First-principles data

rhombohedral MgZnNBr (R3m) by LDA -> computed direct band gap 1.238 eV
tetragonal Cu3AuBr4 (I4/mmm) by PBEsol (remark: doubtful) -> density of states within about 0.2 eV of the Fermi energy 0.302 states/eV per atom
orthorhombic Ba2Si3 (Imm2), lattice fixed to that of Ba2Ge3 by PBE -> density of states within about 0.2 eV of the Fermi energy 0.673 states/eV per atom
SrCuZnGe2 (I-4m2), +1.5% biaxial strain in the (001) plane by PET-MAD-S 1.6 (machine-learned potential) -> atomic volume 19.5 A^3/atom
monoclinic Ag2PbO2 (C2/c), uniaxial strain ε = -1% along [100] by PBE -> atomic volume 18.6 A^3/atom [measured: unstrained Ag2PbO2 (C2/c): volume = 17.34 Å³/atom (diffraction)]
trigonal Hg3Zn3S5Se (P3m1) by Stillinger-Weber (force field) (remark: without LO-TO splitting) -> maximum zone-center phonon frequency (no LO-TO splitting) 447 cm^-1
rhombohedral ordered Ga0.6Al0.4Sb (R3m), under 3 GPa by BLYP -> atomic volume 30.2 A^3/atom
cubic VFe2Al (Fm-3m) by PBEsol -> density of states within about 0.2 eV of the Fermi energy 0.109 states/eV per atom